Calculated properties

With LDA, we obtain for the (110) surface of InGeI3 in Cmcm (12.4 Å film) (remark: doubtful: it includes the strain energy of another functional's geometry) a surface energy γ of 0.23 J/m2.
Calculations on the (110) surface of Zr4MnRh3 in P4/mmm (4.6 Å film) with PBEsol yield a surface energy γ of 1.72 J/m2.
With r2SCAN, we obtain for Cl_C in Cr23C6 in Fm-3m, no. 225 (1 of 6 replaced) a substitutional energy of 3.50 eV.
Calculations on the (100) surface of PdZrAs2 in P4/nmm (3.9 Å film) with HSE06 (remark: doubtful) yield a density of states within about 0.2 eV of the Fermi energy of 0.265 states/eV per atom.
Calculations on In substituting for Pb in Cs2PbTe2 in C2/c (1 in 6) with LAK yield a net spin magnetization integrated over the cell of 1 μB and a largest single-site spin moment (m_max) of 0.184 μB.
Calculations on Al4InCd3Sc4Ag4 in Immm, no. 71 with r2SCAN yield a mean interatomic distance between cadmium and its 12 nearest neighbouring atoms of 3.004 Å.
With SevenNet-l3i5 (machine-learned potential), we obtain for a (10-10)-oriented surface of ordered Si0.5Sn0.5 in P-3m1, no. 164 (hydrogen-terminated film, 11.0 Å thick) a surface formation energy with respect to the bulk and H2 molecules of 0.459 J/m2.
Calculations on Mn_Sn in NiAs-type CuSn (1 of 16 replaced) with PBEsol yield a density of states within about 0.4 eV of the Fermi energy of 0.340 states/eV per atom, a DOS spin polarization near EF of -6.61 %, a net spin magnetization integrated over the cell of 4.47 μB and a largest single-site spin moment (m_max) of 4.114 μB.
With SevenNet-0+D3(BJ) (machine-learned potential), we obtain for a (110)-oriented surface of K5H3F2 in C2/m, no. 12 (thickness t = 14.6 Å) a surface energy γ of 0.54 J/m2.
Calculations on In substituting for Ti in K2TiAs2 in Ibam (1 in 6) with r2SCAN yield a lattice constant a of 7.287 Å, a b-axis length of 13.42 Å, a cell parameter along the c axis of 6.468 Å, an average of the 4 shortest interatomic distances from the doping site of 2.664 Å and an atomic volume change ΔΩ/Ω0 of 0.678 %.
Calculations on a (001)-oriented surface of CuKS in Pnma, no. 62 (thickness t = 15.5 Å) with HSE06 yield a surface energy γ of 0.35 J/m2.
With r2SCAN+SOC, we obtain for a (010)-oriented surface of Al2AuTi3 in Cmmm, no. 65 (thickness t = 17.6 Å) a density of states within about 0.2 eV of the Fermi energy of 1.061 states/eV per atom.
With SOGGA11, we obtain for ZrTiFe2H2 in C2/m a density of states within about 0.4 eV of the Fermi energy of 0.739 states/eV per atom and a mixing energy relative to TiFeH and ZrFeH in the Pmma structure of 20.66 meV per atom.
When Cd0.5Zn0.5S0.5Se0.5 (wurtzite, P63mc) is measured, the band gap is 2.45 eV (film, 300 K, optical transmission). Calculations on a (010)-oriented surface of ZnCdSSe in Pm, no. 6 (thickness t = 10.1 Å) with vdW-DF-cx yield a theoretical Eg (direct) of 1.955 eV.
Calculations on La2Sc2In2O in I4/mmm with r2SCAN yield a lattice constant a of 4.549 Å and a cell parameter along the c axis of 16.84 Å.
Calculations on Lu substituting for Ba (9-fold site) in Ba5V5O14 in P-3m1 (1 in 5) with PBEsol yield a substitutional energy of 1.39 eV.
With r2SCAN, we obtain for a (110)-oriented surface of FeCrVSi in F-43m, no. 216 (thickness t = 6.0 Å) (remark: doubtful) a surface energy γ of 2.16 J/m2.
With r2SCAN+SOC, we obtain for W_Ti (site 5 of 5) in Ti5ZrHf2N8 in R3m, no. 160 (6.67% W-doped) a density of states within about 0.4 eV of the Fermi energy of 0.379 states/eV per atom.
Calculations on Nb_Ti (site 5 of 5) in Ga11Ti5 in P4mm, no. 99 (20% Nb-doped) with SOGGA yield a density of states within about 0.4 eV of the Fermi energy of 0.419 states/eV per atom.
With HSE06, we obtain for a film, in (110) orientation, of B4CO4 (thickness: approx. 12 Å, indexing: ordered cell) a theoretical electronic band gap of 5.67 eV.
With LDA, we obtain for Sn_Te^{0} (next to 1 Sn and 2 Zr) in SnZrTe4 in Imma, no. 74 (24-atom cell, chemical potentials of the pure elements) (remark: doubtful: it includes the strain energy of another functional's geometry) an E_f of 0.33 eV.
Calculations on Zn2Ge2P3As in C2, no. 5 with PBEsol+D3(BJ) yield an effective mass of electrons of 0.23 m₀.
With PBEsol, we obtain for the (10-10) surface of Sc4Ag2InAl in R-3m (7.0 Å film) a work function φ of 3.65 eV.
With HSE06+D3(BJ), we obtain for CuO2F2 in C2/m, no. 12 a theoretical largest gap near EF of 3.238 eV, a theoretical electronic gap between occupied and empty levels of 3.238 eV and a largest single-site spin moment (m_max) of 0.830 μB.